{"formula": "C₂₆H₁₀F₄S₄", "sg": "P2₁/c", "case": "at 1.5 GPa", "xc": "r²SCAN+D3(BJ)", "remark": "without LO-TO splitting", "maximum zone-center phonon frequency (no LO-TO splitting) [cm⁻¹]": 3256}
{"formula": "SrLi₂Se₂", "sg": "C2/c", "xc": "DFT (r2SCAN)", "remark": "doubtful", "effective mass of electrons [m₀]": 0.55}
{"formula": "rammelsbergite (NiAs₂)", "case": "+1.5% biaxial strain in the (001) plane", "observed": "unstrained NiAs2 (Pnnm): volume = 16.29 Å³/atom (diffraction)", "xc": "DFT (r2SCAN)", "mean atomic volume [A^3/atom]": 16}
{"formula": "BaLiNiF₆", "sg": "C2", "xc": "MACE-MPA-0 (machine-learned potential)", "remark": "doubtful", "Hill shear modulus [GPa]": 22.31, "VRH-averaged elastic modulus E [GPa]": 57.46, "ν (Hill average)": 0.288, "polycrystalline longitudinal sound velocity [km s⁻¹]": 4.455, "aggregate shear-wave velocity V_S [km s⁻¹]": 2.431, "θ_D from the mean sound velocity [K]": 323.8}
{"formula": "LaAgF₄", "sg": "P4/mmm", "xc": "WC", "formation energy [eV per atom]": -3.0}
{"formula": "AlPO₂Se₂", "sg": "P1", "xc": "DFT (r2SCAN)", "directionally averaged hole effective mass (harmonic mean) [m₀]": 1.142, "Hill shear modulus [GPa]": 18.56, "VRH-averaged elastic modulus E [GPa]": 44.93, "ν (Hill average)": 0.210, "polycrystalline longitudinal sound velocity [km s⁻¹]": 3.971}
{"formula": "wurtzite CdS", "sg": "P63mc", "case": "started as wurtzite", "observed": "volume = 25.12 Å³/atom (diffraction)", "xc": "Stillinger-Weber (force field)", "mean atomic volume [A^3/atom]": 25}
{"formula": "ZrGa₂F₈", "sg": "C2/m", "xc": "GW (G0W0 from r²SCAN)", "computed min. direct gap [eV]": 7.232}
{"formula": "ZnRhTe", "sg": "F-43m", "xc": "DFT (r2SCAN)", "remark": "doubtful: the k-mesh, or the interpolation on it, may be too coarse", "D(E) averaged from about 0.2 eV below to about 0.2 eV above E_F [states/eV per atom]": 0.452}
{"formula": "Rb₂ReCl₆", "sg": "Fm3̄m", "xc": "DFT (PBEsol)", "formation energy [eV per atom]": -1.3}
{"formula": "CaCrMoO₆", "sg": "Cm", "xc": "DFT (PBEsol)", "mean atomic volume [A^3/atom]": 15}
{"formula": "BaZrF₆", "sg": "Fm3̄m", "xc": "hybrid DFT (HSE06)", "cell parameter a [Å]": 9.214, "crystallographic density D_x [g cm⁻³]": 2.909, "average nearest-neighbor distance ⟨d_NN⟩ [Å]": 2.086, "shortest bond length from Ba to its first coordination sphere [Å]": 2.593, "maximum distance from Ba to its first-shell neighbors [Å]": 2.593}
{"formula": "TiMo2Ni", "sg": "R-3m", "xc": "vdW-DF-cx", "D(E) averaged from about 0.2 eV below to about 0.2 eV above E_F [states/eV per atom]": 1.317, "average v_F [10⁵ m/s]": 2.634}
{"formula": "Hf2SSe3", "sg": "Fmm2", "xc": "rVV10", "mean atomic volume [A^3/atom]": 21}
{"formula": "TaZn₇", "sg": "Fm3̄m", "case": "+3% uniaxial strain along [111]", "xc": "DFT (r2SCAN)", "mean atomic volume [A^3/atom]": 15}
{"formula": "Ta3NbW2Co2", "sg": "Pmm2", "case": "on the lattice of Ta3NbW2Ru2", "xc": "PBEsol+DMFT", "largest local d moment surviving at long times in the paramagnet [μ_B]": 0.636, "largest equal-time local magnetic moment of any d shell [μ_B]": 1.732, "mass enhancement m*/m": 1.572}
{"formula": "V₂NiAl₂B₂", "sg": "Cmmm", "case": "-3% biaxial strain in the (001) plane", "xc": "DFT (r2SCAN)", "remark": "doubtful", "energy difference ΔE with respect to the unstrained lattice [meV per atom]": 24.50}
{"formula": "NiAs-type BeTe", "xc": "AM05", "mean atomic volume [A^3/atom]": 19}
{"formula": "UCoGa", "sg": "P-62m", "xc": "MACE-MPA-0 (machine-learned potential)", "mean atomic volume [A^3/atom]": 17}
{"formula": "KBe₂BO₃Cl₂", "sg": "R32", "xc": "DFT (PBEsol)", "formation energy [eV per atom]": -2.4}
{"formula": "NbO", "sg": "Pm3̄m", "case": "+2.25% shear strain between [001] and [110]", "xc": "AM05", "D(E) averaged from about 0.2 eV below to about 0.2 eV above E_F [states/eV per atom]": 0.386, "energy difference ΔE with respect to the unstrained lattice [meV per atom]": 2.260, "σ_shear [GPa]": 2.588}
{"formula": "Nb6Cr2Sn", "sg": "Imm2", "case": "-3% biaxial strain in the (001) plane", "xc": "PET-MAD-S 1.6 (machine-learned potential)", "energy difference ΔE with respect to the unstrained lattice [meV per atom]": 20.88, "⟨σ_∥⟩ (tension positive) [GPa]": -6.923}
{"formula": "CdP₂", "sg": "Pna2₁", "case": "at 2 GPa", "observed": "CdP2 (P43212) at ambient pressure: band gap = 2.06 eV (single crystal, 300 K)", "xc": "DFT (r2SCAN)", "computed energy gap [eV]": 1.6}
{"formula": "Au₆GeSO₈", "sg": "I4₁/amd", "xc": "hybrid DFT (HSE06)", "computed energy gap [eV]": 0.0}
{"formula": "beta-Li₃PO₄", "sg": "Pmn2₁", "case": "-3% uniaxial strain along [100]", "observed": "unstrained Li3PO4 (Pmn21): volume = 9.72 Å³/atom (diffraction)", "xc": "PET-OMat-S (machine-learned potential)", "mean atomic volume [A^3/atom]": 10}
{"formula": "Cu2ZnSiSSe3", "sg": "P1", "xc": "PET-MAD-S 1.6 (machine-learned potential)", "Hill shear modulus [GPa]": 30.16, "VRH-averaged elastic modulus E [GPa]": 79.04, "ν (Hill average)": 0.310, "polycrystalline longitudinal sound velocity [km s⁻¹]": 4.679, "aggregate shear-wave velocity V_S [km s⁻¹]": 2.454, "θ_D from the mean sound velocity [K]": 299.6}
{"formula": "CaCdCu₄O₆", "sg": "Pmm2", "xc": "rMS-RPBEl", "D(E) averaged from about 0.4 eV below to about 0.4 eV above E_F [states/eV per atom]": 0.284}
{"formula": "SiCl₃", "sg": "R3̄", "xc": "r²SCAN+D3(BJ)", "remark": "doubtful", "directionally averaged hole effective mass (harmonic mean) [m₀]": 2.347}
{"formula": "Ta₂GaSe₂", "sg": "R3̄m", "xc": "LAK", "computed energy gap [eV]": 0.0}
{"formula": "LaAsO₃", "sg": "R3m", "case": "on the lattice of LuAsO3", "xc": "DFT (PBEsol)", "elastic stiffness constant C11 [GPa]": 150.4, "elastic stiffness constant C12 [GPa]": 253.5, "elastic stiffness constant C13 [GPa]": 112.8, "elastic stiffness constant C33 [GPa]": 14.71, "elastic stiffness constant C44 [GPa]": -11.72}
{"formula": "Cr₂TaMoC₄", "sg": "Pmm2", "case": "+1.5% uniaxial strain along [010], other dimensions held", "xc": "DFT (PBEsol)", "D(E) averaged from about 0.2 eV below to about 0.2 eV above E_F [states/eV per atom]": 0.479, "energy difference ΔE with respect to the unstrained lattice [meV per atom]": 5.077, "σ (uniaxial, tension positive) [GPa]": 11.63}
{"formula": "Hf₂ZrS₅Se", "sg": "P3m1", "xc": "MN15-L", "effective mass of electrons [m₀]": 0.75}